Calculated properties

| Formula | Space group | Case | experiment | Functional | Remark | Result |
|---|---|---|---|---|---|---|
| NiAu2In4 | R-3m | - | - | PET-OMat-S (machine-learned potential) | - | softest optical mode frequency at q = 0 (negative if unstable) 48.45 1/cm |
| Ba2SrO3 | Cmcm | under 1.5 GPa pressure | - | TM | - | mean atomic volume 19 A^3/atom |
| ordered Ge0.25Si0.75 | P2/m | (010) biaxial strain, ε_∥ = -1.5%, ε_⊥ = 0 | - | r2SCAN+rVV10 | - | E(ε) − E(0) 7.043 meV atom⁻¹; average in-plane normal stress (+ tensile, − compressive) -3.758 GPa |
| ordered Cd0.5Zn0.5CuO2 | P-42m | - | - | PBEsol | - | mean atomic volume 11 A^3/atom |
| ordered Sn0.5Si0.25Ge0.25O2 | I-4m2 | - | - | r2SCAN+D3(BJ)-ATM | without LO-TO splitting | highest optical phonon frequency at Γ 976 1/cm |
| Cu2ThSb2 | P-3m1 | - | - | r2SCAN | - | E_f -0.5 eV atom⁻¹ |
| eta-AuSn4 | Ccce | +3% uniaxial strain along [100] | - | PBEsol+SOC | - | D(E) averaged from about 0.2 eV below to about 0.2 eV above E_F 0.473 states/eV per atom |
| IrN2 | P21/c | -0.75% uniaxial strain along [100] | - | HSE06 | without LO-TO splitting | highest optical phonon frequency at Γ 983 1/cm |
| Ca3Sn2GeTe6 | P1 | - | - | PET-MAD-S 1.6 (machine-learned potential) | - | modulus of rigidity (Hill average) 22.28 GPa; Young's modulus (Voigt–Reuss–Hill average) 54.76 GPa; frequency of the highest optical mode at Γ in the computed cell 172.2 1/cm; E_mix (ref. CaGeTe2 and CaSnTe2, both Pm) 2.531 meV atom⁻¹; Poisson's ratio (Hill) 0.229; aggregate compressional wave velocity V_P 3.504 km/s |
| SrLa2S2H4 | I4/mmm | - | - | PBEsol | - | elastic stiffness constant C13 39.09 GPa; elastic stiffness constant C33 87.13 GPa; elastic stiffness constant C44 43.97 GPa; Poisson's ratio (Hill) 0.229; aggregate compressional wave velocity V_P 5.176 km/s; polycrystalline shear wave velocity 3.071 km/s |
| CaScTeSe | R3m | - | - | rev-vdW-DF2 | - | mean atomic volume 25 A^3/atom |
| CsLaHgBr6 | P312 | under 1 GPa pressure | - | PBEsol | - | mean atomic volume 38 A^3/atom |
| BaMn2Bi2 | I4/mmm | under 0.5 GPa pressure | - | SOGGA | - | mean atomic volume 27 A^3/atom |
| CaYIr4 | F-43m | - | - | rVV10 | - | D(E) averaged from about 0.2 eV below to about 0.2 eV above E_F 0.931 states/eV per atom |
| TiCo5 | Cmmm | - | - | PET-OMat-S (machine-learned potential) | - | bulk elastic modulus 170 GPa |
| ScZrTi2P2 | I4mm | - | - | PBEsol | - | E_f -1.3 eV atom⁻¹ |
| NiSnSb | Pmn21 | - | - | r2SCAN+rVV10 | - | mean atomic volume 21 A^3/atom |
| Ni6SiAs | P4/mmm | - | - | PBEsol | - | softest optical mode frequency at q = 0 (negative if unstable) 127.3 1/cm |
| InNbCu4 | F-43m | - | - | PET-OMat-S (machine-learned potential) | - | softest optical mode frequency at q = 0 (negative if unstable) 87.79 1/cm |
| ordered Zn2AsI0.5Br0.5 | I-4 | -1.6% (100) biaxial strain | - | PBEsol | without LO-TO splitting | highest optical phonon frequency at Γ 296 1/cm |
| PdF4 | Fdd2 | - | a = 9.24, b = 9.339, c = 5.828 Å (diffraction, on the paper's own axes) | r2SCAN | doubtful | c-axis length 5.792 angstrom |
| Li5Cl4F | R-3m | - | - | HSE06 | - | calculated lowest direct bandgap 7.011 eV |
| NiAuIn4 | P4/mmm | - | - | vdW-DF-cx | doubtful: the cell and its end members may not have kept one structure | E_mix (ref. AuIn2 and NiIn2, both Fm-3m) 5.816 meV atom⁻¹ |
| YAgSeS | P3m1 | - | - | r2SCAN | - | calculated E_gap 2.1 eV |
| MnPd5 | P-62m | - | - | TM | not the ground state | net spin moment 0.9 Bohr magnetons per atom |
| InGaZnO4 | R3m | - | - | LC-ωPBE | - | mean atomic volume 11 A^3/atom |
| RuPt2Al4 | R-3m | ε_[0001] = -1%, uniaxial | - | v2-sregTM | - | D(E) averaged from about 0.2 eV below to about 0.2 eV above E_F 0.271 states/eV per atom |
| Sc2InAlN4 | R3m | +1.5% biaxial strain in the (0001) plane | - | DD-r2SCANH | - | calculated lowest direct bandgap 2.900 eV |
| Ca2SeF2 | I4/mmm | - | - | r2SCAN+SOC | - | m_h* (harmonic average over directions) 0.717 mₑ |
| InGaTe5 | I-4 | - | - | LDA | - | E_f -0.2 eV atom⁻¹ |
| InAl3As4 | Cm | - | - | PBEsol | - | calculated E_gap 1.2 eV |
| CdZn4S3Te2 | R3m | at 4 GPa | - | r2SCAN | - | softest optical mode frequency at q = 0 (negative if unstable) 24.11 1/cm |